{"compound": "Ca2MnSbO6", "space_group": "P21/m", "method": "r2SCAN+U", "largest atom-resolved magnetic moment [Bohr magnetons]": 3.40, "magnetisation μ0M [T]": 0.00, "energetic preference for ferromagnetism over the lowest-lying alternative ordering [meV per magnetic atom]": -2}
{"compound": "KV2O5", "space_group": "Cmme", "method": "r2SCAN+U", "net magnetization [μB per atom]": 0.00}
{"compound": "V3BC2", "space_group": "Cmcm", "method": "GGA-PBE", "net magnetization [μB per atom]": 0.00}
{"compound": "V6Ge2C", "space_group": "C2/m", "method": "r²SCAN", "modulus of rigidity (G) [GPa]": 95, "elastic modulus [GPa]": 246}
{"compound": "Zr2Fe14Co3", "space_group": "R-3m", "method": "GGA-PBE", "volumetric mass density [g/cm^3]": 7.80, "energy relative to the most stable decomposition products [meV atom⁻¹]": 64, "cohesive energy [eV atom⁻¹]": 5.12, "density of states at the Fermi energy [per eV per atom]": 0.96}
{"compound": "RbFeF6", "space_group": "R-3", "method": "r2SCAN+U", "largest atom-resolved magnetic moment [Bohr magnetons]": 2.51, "magnetisation μ0M [T]": 0.00, "energetic preference for ferromagnetism over the lowest-lying alternative ordering [meV per magnetic atom]": -1}
{"compound": "SnH4 (stannane)", "space_group": "C2/c", "method": "r²SCAN", "formation enthalpy [eV atom⁻¹]": 0.25}
{"compound": "Ca2Mn3Si5N10", "space_group": "P1", "method": "r²SCAN", "net magnetization [μB per atom]": 0.00}
{"compound": "Cs4Au2SbP", "space_group": "Amm2", "method": "HSE", "calculated Eg^dir [eV]": 1.70}
{"compound": "ScTi", "space_group": "P-6m2", "method": "GGA-PBE", "net magnetization [μB per atom]": 0.00}
{"compound": "CaZr2N2", "space_group": "P-3m1", "method": "r²SCAN", "largest atom-resolved magnetic moment [Bohr magnetons]": 0.11, "magnetisation μ0M [T]": 0.11, "absolute DOS spin polarization at EF [%]": 3, "energetic preference for ferromagnetism over the lowest-lying alternative ordering [meV per magnetic atom]": 17.5}
{"compound": "Al2CrBO6", "space_group": "P1", "method": "r2SCAN+U", "volumetric mass density [g/cm^3]": 4.14, "energy relative to the most stable decomposition products [meV atom⁻¹]": 55}
{"compound": "Ag2RuNbO6", "space_group": "C2", "method": "HSE", "atomic volume [A^3/atom]": 13.7}
{"compound": "Tl2CaTa2O7", "space_group": "C2/m", "method": "r2SCAN+rVV10", "bulk modulus B0 [GPa]": 91}
{"compound": "Ba2MgH6", "space_group": "P-3m1", "method": "r²SCAN", "volumetric mass density [g/cm^3]": 3.99, "energy relative to the most stable decomposition products [meV atom⁻¹]": -23, "cohesive energy [eV atom⁻¹]": 2.77}
{"compound": "AgAlP2Se6", "space_group": "C2", "method": "HSEsol", "net magnetization [μB per atom]": 0.00}
{"compound": "K2MnVO5", "space_group": "Ima2", "method": "r2SCAN+U", "largest atom-resolved magnetic moment [Bohr magnetons]": 3.21, "magnetisation μ0M [T]": 0.00, "energetic preference for ferromagnetism over the lowest-lying alternative ordering [meV per magnetic atom]": -89}
{"compound": "La3Pd2Au2Zn4", "space_group": "Immm", "method": "r²SCAN", "atomic volume [A^3/atom]": 21.1}
{"compound": "FeZrCl6", "space_group": "P-31c", "method": "r2SCAN+U", "formation enthalpy [eV atom⁻¹]": -1.76}
{"compound": "LuAuGe", "space_group": "P63mc", "method": "GGA-PBE", "formation enthalpy [eV atom⁻¹]": -0.75}
{"compound": "Na3TlCl4", "space_group": "Pm-3m", "method": "a fit to the RPA's screening (on r2SCAN's bands)", "screening wavenumber [Å⁻¹]": 1.16}
{"compound": "MnNiGa2", "space_group": "I4/mmm", "method": "r²SCAN", "formation enthalpy [eV atom⁻¹]": -0.24}
{"compound": "Ag7O8(NO3)", "space_group": "Fmm2", "method": "r²SCAN", "volumetric mass density [g/cm^3]": 6.50, "energy relative to the most stable decomposition products [meV atom⁻¹]": 2, "cohesive energy [eV atom⁻¹]": 3.13, "density of states at the Fermi energy [per eV per atom]": 0.40}
{"compound": "Cs5MnS4", "space_group": "I-4", "method": "GGA-PBE", "formation enthalpy [eV atom⁻¹]": -0.97}
{"compound": "BaPN2I", "space_group": "C2221", "method": "r2SCAN+rVV10", "net magnetization [μB per atom]": 0.00}
{"compound": "WMo2Si6", "space_group": "I4/mmm", "method": "r²SCAN", "modulus of rigidity (G) [GPa]": 200.5, "elastic modulus [GPa]": 463}
{"compound": "TaNbN", "space_group": "Pmn21", "method": "GGA-PBEsol", "net magnetization [μB per atom]": 0.00}
{"compound": "YNi2Si2", "space_group": "I4/mmm", "system": "pH: 7", "method": "a Pourbaix diagram (r2SCAN, with tabulated energies of ions and oxides)", "Pourbaix decomposition energy at pH 7 and 1.23 V [eV atom⁻¹]": 5.69, "fraction of non-O, non-H atoms dissolved or released as gas at pH 7 and 1.23 V [%]": 100, "V(O-containing solid products)/V(parent) at pH 7, E = 1.23 V": 0.0}
{"compound": "Cd3Co3Fe2O12", "space_group": "Ia-3d", "method": "r2SCAN+U", "formation enthalpy [eV atom⁻¹]": -1.12}
{"compound": "K2CeBr6", "space_group": "C2/m", "method": "r2SCAN+rVV10", "volumetric mass density [g/cm^3]": 3.74, "energy relative to the most stable decomposition products [meV atom⁻¹]": 15, "cohesive energy [eV atom⁻¹]": 3.56}
{"compound": "MoNiAs", "space_group": "P-62m", "method": "GGA-PBE", "net magnetization [μB per atom]": 0.00}
{"compound": "Li2CoS2", "space_group": "Cm", "method": "r²SCAN", "largest atom-resolved magnetic moment [Bohr magnetons]": 2.29, "magnetisation μ0M [T]": 0.00, "energetic preference for ferromagnetism over the lowest-lying alternative ordering [meV per magnetic atom]": -96}